DFT results

formula, space group, system, theory, calculated E_g (direct) [eV], measured
MoSeS, "C2/m, #12", "isolated sheet, 2 monolayers", HSE06@PBE, 1.931, -
BaSrF4(100) slab, "P4/nmm, #129", t_film = 8.4 Å, RPBE, 5.309, -
rock-salt MgS, Fm-3m, "(110) surface, 9.2 Å film", DFT (PBEsol), 1.419, -
SnGe2SeTe2, P3m1, "(11-20) surface, 6.3 Å film", PBE0@PBE, 1.597, -
MgCdZn3Se5, Imm2, "(100) surface, 6.1 Å film", BLYP, 1.884, -
rock-salt NaCl, Fm-3m, "(110) surface, 6.0 Å film", HSE06@PBE, 5.294, bulk NaCl (Fm-3m): band gap = 8.75 eV (at an uncertain temperature)
YAl2N3(110) slab, "Cmc2_1, #36", t_film = 10.0 Å, HSE06 hybrid DFT, 2.926, -
beta-NaFeO2-type ZnGeN2(100) slab, -, t_film = 8.3 Å, HSE06@PBE, 2.272, "bulk ZnGeN2 (orthorhombic, Pna21): band gap = 3.3 eV"
Li2ClF(110) slab, "P4/mmm, #123", t_film = 7.1 Å, HSE06+D3(BJ), 7.606, -
β-Mg2Si(111) slab, -, t_film = 7.3 Å, HSE06@PBE, 1.781, bulk Mg2Si (Fm-3m): smallest direct gap = 2.17 eV
α-V2O5, "Pmmn, #59", -, HSEsol, 3.566, "smallest direct gap = 2.3 eV (powder, diffuse reflectance)"
FeS2, -, "slab model of the (001) surface, thickness: approx. 8 Å", HSEsol, 2.278, -